Crystal; Symmetry; Case; Method; Remark; Result; measured
β-Mn3Al9Si; -; vanadium substituting for manganese, 1 in every 6 substituted; r2SCAN; doubtful: the moment doesn't fit the electron count, so bands are partly filled on this k-mesh; "cell spin magnetic moment 8.515 μB; largest atomic spin magnetic moment 2.049 μB"; -
Mg2 Pb1 Pd3; C2/m, monoclinic; -; SG4; -; V/N 16.8 Å³ per atom; -
C7 Hf2 Zr5; R-3m, rhombohedral; neutral zirconium-site vacancy (V_{Zr}) (site 1 of 3), 42-atom supercell; r2SCAN; -; electronic density of states near the Fermi level (within about 0.4 eV) 0.264 states/eV per atom; -
NbRhAs2; Pnma; (100) surface, 8.5 Å film; PBEsol; -; surface energy per unit area 1.84 J/m²; -
Ag1 Bi1 Sn1; F-43m, cubic; -; PBEsol; -; formation enthalpy 0.03 eV per atom; -
Pt3 Se5 Te5 V2; Cm, monoclinic; -; rVV10; -; formation enthalpy -0.37 eV per atom; -
In1 Sb1 Te3; Pnma, orthorhombic; ultrathin sheet, 2L; HISS; -; electron affinity (EA) 4.31 eV; -
C1 Ga6 Zr10; P-31m, trigonal; neutral zirconium-site vacancy (V_{Zr}) (site 1 of 3), vs. pure elements, 34 atoms/cell; PBEsol; -; defect formation energy 2.91 eV; -
(010)-oriented Ir5 V1 surface; Cmmm, orthorhombic; film thickness 11.4 Å; r²SCAN+SOC; -; E_vac − EF 5.10 eV; -
YRhZn; P-62m; (10-10) surface, 18.3 Å film; HSE06; -; calculated band gap Eg 0.00 eV; -
Ga1 K1 Se2; C2/c, monoclinic; -; r2SCAN; -; formation enthalpy -1.10 eV per atom; -
BaMnZnF6; P312; neutral F vacancy, 27-atom cell, from the pure elements; r2SCAN; -; defect formation energy 5.66 eV; -
(110)-oriented Cu4 Mo1 surface; I4/mmm, tetragonal; film thickness 3.6 Å; HSE06; -; E_vac − EF 4.47 eV; -
Co7 Ge6 Ti4; Im-3m, cubic; gallium substituting for titanium (Ga_{Ti}), 1 in every 8 substituted; r2SCAN; -; electronic density of states near the Fermi level (within about 0.4 eV) 0.697 states/eV per atom; -
SrCo2Zn3; P6/mmm; neutral Sr vacancy, 36-atom cell, from the pure elements; r2SCAN; -; defect formation energy 1.04 eV; -
cesium tin fluoride (CsSnF3); Pnma, orthorhombic; (010) surface, film thickness 6.8 Å; HSE06; -; electron affinity (EA) 1.46 eV; -
BiSeI; P21/m; sheet, 3 layers; HSE06+D3; -; electron affinity (EA) 4.51 eV; BiSeI (Pnma): electron affinity = 4.1 eV (film, UPS ionisation energy minus the measured optical gap)
Cr2 V3 W3; Immm, orthorhombic; -; PBEsol; -; Debye temperature (elastic) 402.5 K; -
Al1 B1 Cu2 Se4; I-4, tetragonal; germanium substituting for boron (Ge_{B}), 1 in every 4 substituted; PBEsol; -; ΔE_sub 0.56 eV; -
Bi2 Sr1 Zn1; I4/mmm, tetragonal; neutral interstitial carbon (C_{i}), vs. pure elements, 32 atoms/cell; r2SCAN; -; defect formation energy 4.43 eV; -
Ba1 In1 Mg1 Pt2; I-4m2, tetragonal; -; r2SCAN; -; "lattice parameter a 4.426 Å; c-axis length 11.96 Å"; -
(001)-oriented F1 O3 Se1 Y1 surface; P2_1/c, monoclinic; film thickness 10.6 Å; LDA; -; ionization potential 7.59 eV; -
Hf3 N4 Zr2; C2/m, monoclinic; -; HSE06; doubtful: it includes the strain energy of another functional's geometry; formation enthalpy -1.63 eV per atom; -
Cd5Pb3S2Se2Te4; Fmmm; -; r2SCAN; -; V/N 27.6 Å³ per atom; -